[r2SCAN+rVV10] orthorhombic CsPbBr3 [Pnma], +2% uniaxial strain along [100]: hole eff. mass (directional harmonic avg.) = 1.569 m_0; vs observed: unstrained CsPbBr3 (Pnma): hole mass = 0.24 m_e (single crystal, angle-resolved photoelectron spectroscopy)
[PBE] Ti2SiGe [C2/m], +1% biaxial strain in the (001) plane: min. optical phonon freq. at Γ (imag. as negative) = 28.73 cm^-1
[PBEsol] rhombohedral lanthanum aluminate [R-3c, #167], +1.5% [11-20] uniaxial strain: mean strain normal to the load axis = -0.371 %
[MACE-MPA-0+D3(BJ) (machine-learned potential)] Ta3SbS10 [Pm] (remark: doubtful: it relaxed to a cell whose proportions differ from the given one's by over 8%): mean atomic volume = 25.2 Å^3/atom
[PBE] ZrSeTe, 2D sheet: calculated band-gap energy = 0.29 eV
[HSE06] ordered Mg0.5Hg0.5Se0.5Te0.5 [Pmm2, #25], same cell size and shape as CdHgSeTe: calculated band-gap energy = 0.99 eV
[PBEsol] Mn3Co2RuGe6 [Cmmm, #65]: max. atomic spin moment ms = 1.757 μB
[PBEsol] W3MoO12 [P4], -3% biaxial strain in the (100) plane: c lattice constant = 7.684 Å, theoretical density = 6.789 g/cm^3, average nearest-neighbor distance = 1.818 Å, minimum first-shell distance around Mo = 1.734 Å, first-shell Mo bond distance (max.) = 1.898 Å, lattice strain Δd/d0 of the (100) planes = 0.944 %